RPBE run on In4GaAs5 in Imm2, (010) surface, 10.8 Å film finished: calculated energy band gap = 0.63 eV [observed: In0.8Ga0.2As (alloy, zinc blende, F-43m): band gap 0.55 eV (film, 77 K, photoluminescence)]
PBE+D3(BJ) run on NbO₂ in P6₃/mmc, atomically thin sheet, 3-layer slab finished: E_vac − E_F = 7.08 eV